DFT results

PET-OMat-S (machine-learned potential) predicts that AsGa₂InP₂ (Imm2) (remark: without LO-TO splitting) has a highest Γ-point phonon frequency of 348 cm^-1.
PET-OMat-S (machine-learned potential) predicts that N₆NbTa₅ (P-62m) (remark: without LO-TO splitting) has a highest Γ-point phonon frequency of 673 cm^-1.
SevenNet-0 (machine-learned potential) predicts that NiPtSi (I-4m2) (remark: without LO-TO splitting) has a highest Γ-point phonon frequency of 333 cm^-1.
PET-OMat-S (machine-learned potential) gives ordered Sn₀.₅Si₀.₅C (I-42d) (remark: without LO-TO splitting) a highest Γ-point phonon frequency of 781 cm^-1.
GGA-PBE gives AlCo₂Nb (P4/mmm) (remark: without LO-TO splitting) a highest Γ-point phonon frequency of 336 cm^-1.
Measurements on AgGaO2 (3-layer polytype, R-3m) find a highest zone-centre phonon of 674 cm⁻¹ (powder, Raman). MACE-MPA-0 (machine-learned potential) gives AgGaO₂ (I-42d) (remark: without LO-TO splitting) a highest Γ-point phonon frequency of 670 cm^-1.
PET-MAD-S 1.6 (machine-learned potential) gives Bi₂Pt (I4/mmm) (remark: without LO-TO splitting) a highest Γ-point phonon frequency of 98 cm^-1.
PET-MAD-S 1.6+D3(BJ) (machine-learned potential) gives TiSn4S10 (C2/m) (remark: without LO-TO splitting) a highest Γ-point phonon frequency of 362 cm^-1.
MACE-MPA-0 (machine-learned potential) predicts that CoNiW₂ (Pmmm) (remark: without LO-TO splitting) has a highest Γ-point phonon frequency of 216 cm^-1.
PET-OMat-S (machine-learned potential) predicts that NbW2Mo2 (Fmm2) (remark: without LO-TO splitting) has a highest Γ-point phonon frequency of 236 cm^-1.
GGA-PBEsol predicts that TiNiGe2 (Pmn21) (remark: without LO-TO splitting) has a highest Γ-point phonon frequency of 319 cm^-1.
PET-OMat-S (machine-learned potential) gives ordered In₀.₇₅Ga₀.₂₅Te (P-1) (remark: without LO-TO splitting) a highest Γ-point phonon frequency of 116 cm^-1.
PBE+D3(BJ) predicts that ordered In₀.₅Ga₀.₅S (R3m) (remark: without LO-TO splitting) has a highest Γ-point phonon frequency of 328 cm^-1.
GGA-PBE predicts that WGeSi (I4mm) (remark: without LO-TO splitting) has a highest Γ-point phonon frequency of 360 cm^-1.
GGA-PBEsol predicts that ZrTiSi2 (Pmc21) (remark: without LO-TO splitting) has a highest Γ-point phonon frequency of 439 cm^-1.
GGA-PBEsol gives TaSiC2 (R3m) (remark: without LO-TO splitting) a highest Γ-point phonon frequency of 719 cm^-1.
SevenNet-l3i5 (machine-learned potential) gives Fe2CoPd (P4/mmm) (remark: doubtful: it relaxed to a cell whose proportions differ from the given one's by over 8%; without LO-TO splitting) a highest Γ-point phonon frequency of 217 cm^-1.
MACE-MPA-0 (machine-learned potential) predicts that AuIrMn₂ (P4/mmm) (remark: not the ground state; without LO-TO splitting) has a highest Γ-point phonon frequency of 237 cm^-1.
PET-OMAD-S (machine-learned potential) predicts that CNTi₃V (Imm2) (remark: without LO-TO splitting) has a highest Γ-point phonon frequency of 720 cm^-1.
SevenNet-0+D3(BJ) (machine-learned potential) gives S₂Se₄Sn₃ (Cm) (remark: without LO-TO splitting) a highest Γ-point phonon frequency of 261 cm^-1.
MEAM (force field) gives Al₆Co (C2/m) (remark: without LO-TO splitting) a highest Γ-point phonon frequency of 355 cm^-1.
GGA-PBE gives AlGaNP (P3m1) (remark: without LO-TO splitting) a highest Γ-point phonon frequency of 650 cm^-1.
SevenNet-0 (machine-learned potential) predicts that SnSi2Ge3 (I-4m2) (remark: without LO-TO splitting) has a highest Γ-point phonon frequency of 334 cm^-1.
PBE+D3(BJ) gives ordered In₀.₅Ga₀.₅Se (C2/m) (remark: without LO-TO splitting) a highest Γ-point phonon frequency of 253 cm^-1.